Calculated properties

Within r2SCAN, Sc4In3YN8 (Pm) (+0.8% biaxial strain in the (001) plane) (remark: doubtful) is found to have a hole effective mass (harmonic mean over directions) of 0.639 mₑ. Within PBE, B2AsSb (P-4m2) (under biaxial strain of -2% in the (001) plane) is found to have a strain energy E_s of 10.60 meV atom⁻¹ and a mean in-plane stress (negative in compression) of -5.233 GPa. Within PBEsol, Hf5AlSiC3 (R3m) is found to have a formation energy per atom of -0.87 eV per atom. A sheet of In4Se3S was studied in PBE+D3(BJ), where its effective mass of electrons equals 0.19 mₑ. Mg3H4O5 (P-3m1) (uniaxially strained by +1% along [1-100]) was studied in PBEsol+D3, where its hole effective mass (harmonic mean over directions) equals 1.323 mₑ. Within HSE06@PBE, Ag2ZnSnS4 (I-4) is found to have a computed band-gap energy of 1.51 eV. Fe6CoNi5 (P4/mmm) (under biaxial strain of +3% in the (001) plane) was studied in MACE-MPA-0 (machine-learned potential), where its strain energy E_s equals 11.72 meV atom⁻¹ and its mean in-plane stress (negative in compression) equals 4.761 GPa. Within PBE, orthorhombic YCrO3 (under biaxial strain of +2% in the (100) plane) (remark: not the ground state) is found to have a hole effective mass (harmonic mean over directions) of 2.559 mₑ, a largest single-site spin moment (m_max) of 2.771 μ_B, a strain energy E_s of 7.388 meV atom⁻¹ and a mean in-plane stress (negative in compression) of 5.388 GPa. When YCrO3 (Pnma) is measured, the ordered moment is 2.45 μB (for Cr, at 12 K, by neutron diffraction, on a powder). FeCo3 (Pmm2) was studied in CHGNet 0.3.0 (machine-learned potential), where its cell volume per atom equals 10.9 Å³/atom. Within rSCAN, VHfCN (R3m) is found to have a density of states within about 0.2 eV of the Fermi energy of 0.449 states/eV per atom and a Fermi velocity averaged over the Fermi surface of 3.989 10⁵ m/s. RuCoPdSi6 (Imm2) was studied in PBE, where its cell volume per atom equals 14.5 Å³/atom. Within MACE-MPA-0+D3(BJ) (machine-learned potential), lithium formate monohydrate (LiCH3O3) (under biaxial strain of -0.5% in the (001) plane) is found to have a softest optical mode frequency at q = 0 (negative if unstable) of 43.13 1/cm. ZrSiO4 (P2/c) (at a pressure of 6 GPa) was studied in PET-MAD-S 1.6 (machine-learned potential), where its cell volume per atom equals 10.8 Å³/atom. In experiments on ZrSiO4 (I41/amd) at ambient pressure, the volume is 10.86 Å³/atom (diffraction). AlN (F-43m) was studied in PBE+D3(BJ), where its mean electronic dielectric constant ε_∞ equals 4.582, its directionally averaged long-wavelength refractive index equals 2.141 and its refractive index difference n_e − n_o equals 0.000. Experiment gives it an electronic permittivity of 4.2 (zinc blende). Experiment gives AlN (P63mc) a refractive index of 2.11 (at 1550 nm, 300 K). Within r²SCAN+rVV10, Mo4S3Se4Te (Cm) (uniaxially strained by -0.8% along [010]) is found to have a computed band-gap energy of 0.73 eV. Within vdW-DF, palmierite-type Sr3V2O8 (uniaxially strained by +1.2% along [0001]) is found to have a cell volume per atom of 15.1 Å³/atom. Experimentally, unstrained Sr3V2O8 (R-3m) has a volume of 14.10 Å³/atom (diffraction).